- BeCsAsO4 (Pna21, No. 33): diffusion Monte Carlo on cohesion (with LDA's fixed nodes) cohesive energy by diffusion Monte Carlo 4.76 eV per atom
- Fe5Ge2 (R-3m): r2SCAN volume 12.4 Å³/atom
- ScBiO4 (Cmmm, No. 65): the RPA on the bulk modulus (on r2SCAN's orbitals) bulk modulus by the RPA 162.3 GPa
- RuBaO4 (P21/c, No. 14): HSE06 calculated least direct gap 2.50 eV
- Nb2HfB4 (Immm, No. 71): r2SCAN energy of formation -0.93 eV/atom
- (110) Al11O15N surface (P1, No. 1): r2SCAN+rVV10 (remark: may be polar) surface energy 1.97 J/m2
- Ca2(O2)Cl2 (C2/m): r2SCAN net moment 0.00 μB/atom
- (110) Pt3Rh surface (I4/mmm, No. 139): r2SCAN work function 5.19 eV
- lithium metasilicate (Cmc21, No. 36): r2SCAN+rVV10 energy of formation -2.77 eV/atom; vs experiment: formation enthalpy -1649.5 kJ/mol, or -2.8493 eV/atom (orthorhombic, 298.15 K)
- In2BaSb4 (Pnma, No. 62): r2SCAN+rVV10 shear modulus 23 GPa, Young's modulus 57 GPa
- double perovskite RuDySr2O6: r2SCAN+rVV10 energy of formation -2.81 eV/atom
- MnSiB (P21/m, No. 11): the RPA on formation and cohesion (on r2SCAN's orbitals) (remark: from α-Mn) formation energy by the RPA -0.256 eV per atom
- (310) Tl8S3I2 surface (C2/m, No. 12): r2SCAN+rVV10 surface energy 0.27 J/m2
- BiMgK (P4/nmm, No. 129): DD-r2SCANH with spin-orbit coupling calculated band gap 0.79 eV; vs experiment: band gap 0.02 eV (single crystal, 5.2 K, scanning tunnelling spectroscopy)
- CdTb4S2 (Cmcm, No. 63): r2SCAN volume 25.1 Å³/atom
- MnC4N4H20Te2 (C2/c, No. 15): HSE06 calculated least direct gap 2.39 eV
- Sn2Te3 (R-3m, No. 166): r2SCAN+rVV10 density 6.50 g/cm³, energy above competing phases 0 meV/atom, cohesive energy 3.12 eV/atom, states at Fermi level 0.45 per eV per atom
- K3B6O10Br (R3m): r2SCAN+rVV10 net moment 0.00 μB/atom
- BiGaO3 (Pcca): HSE06 bulk modulus in HSE06 89 GPa, shear modulus in HSE06 43 GPa, Young's modulus in HSE06 110 GPa
- SnCrCuTe4 (Imma, No. 74): r2SCAN energy of formation -0.27 eV/atom
- (112) SnBeCu2Se4 surface (I-4, No. 82): r2SCAN (remark: may be polar) surface energy 0.46 J/m2
- CaPdBi (Pnma), (101) surface: r2SCAN work function 3.20 eV
- Zn2GeS4 (I-42m, No. 121): HSE06 energy of formation -0.71 eV/atom
- 1T-zirconium diselenide: PBEsol with ACBN0's U's mean U of the most electronegative anion's p shell by ACBN0 4.6 eV